First-principles data

Rb3Au3Sb2 [R-3m], -2.25% uniaxial strain along [0001] / RPBE / theoretical smallest direct gap: 1.255 eV
SnS [Pnma], uniaxially strained by +2% along [001], zero transverse strain / GW (G0W0@PBE) / theoretical smallest direct gap: 1.088 eV; vs observed: unstrained SnS (orthorhombic, Pnma): smallest direct gap 1.3 eV (approximate)
Cd5Se2Te3 [I-4m2] / HSE06 / theoretical smallest direct gap: 1.433 eV
SrHfO₃ [R3m] / B3LYP / theoretical smallest direct gap: 6.117 eV; vs observed: SrHfO3 (Pnma): band gap 6.1 eV (film, spectroscopic ellipsometry)
InAlN₂ [P3m1], -1% equibiaxial strain in (101̄0) / HSE06@PBE / theoretical smallest direct gap: 2.103 eV; vs observed: Al0.5In0.5N (alloy, wurtzite, P63mc): optical gap 2.56 eV (film, sputtered on sapphire, degenerate n-type 10^20-10^21 cm-3, Burstein-Moss shifted)
CdHg₅Te₆ [C2] / HSE06@PBE / theoretical smallest direct gap: 1.109 eV
orthorhombic NaBF₄, -1% equibiaxial strain in (001) / LDA / theoretical smallest direct gap: 8.748 eV
Mo₂SeTe₃ [P3m1], (0001)-plane biaxial strain: +1.5%, cell clamped out of plane / HSE06 / theoretical smallest direct gap: 1.071 eV
BaCaTi₂O₆ [P4mm] / HSE03 / theoretical smallest direct gap: 3.336 eV
MgCdTe2 [R3m] / PBE / theoretical smallest direct gap: 1.165 eV
corundum-type In2O3 [R-3c], +1% biaxial strain in the (0001) plane / HSE06@PBE / theoretical smallest direct gap: 2.336 eV; vs observed: unstrained In2O3 (cubic, Ia-3): band gap 2.8 eV (direct)
wurtzite ZnS [P63mc] / HSE06@PBE / theoretical smallest direct gap: 3.457 eV; vs observed: band gap 3.91 eV (2H, 2 K, gap at Gamma)
Bi₂S₃ [R3̄m], (0001)-plane biaxial strain: +1.5%, cell clamped out of plane / LDA / theoretical smallest direct gap: 0.589 eV; vs observed: Bi2S3 (Pnma): smallest direct gap 1.7 eV (electrodeposited film)
In₂GaAl₃N₆ [Cm] / PBE+D3(BJ) / theoretical smallest direct gap: 1.451 eV
ZnPbO2 [P4mm], -2% uniaxial strain along [100] / HSE06@PBE / theoretical smallest direct gap: 3.049 eV
Pb₂AlNbO₆ [Pmm2], using the Pb₂TiNbO₆ cell parameters / r2SCAN / theoretical smallest direct gap: 1.925 eV